DFT results

formula, symmetry, functional, theoretical electronic band gap [eV], experimental value
Zn(OH)2, P212121, HSE06, 4.99, -
zinc-blende GaP, F-43m, HSE06, 2.25, band gap = 2.26 eV (300 K)
Ni2GaGe2Sb, No. 166, r2SCAN, 0.00, -
Ca2SnS4, Cmmm, r2SCAN, 1.47, Ca2SnS4 (orthorhombic): band gap = 2.32 eV
Ba5Ni3Ti2O15, No. 164, r²SCAN+U, 1.47, -
fluorite CdF2, No. 225, HSE06, 5.21, band gap = 8.0 eV (approximate)
YNi4Zn2, No. 136, r2SCAN, 0.00, -
LiNpO4, No. 14, HSE06, 3.17, -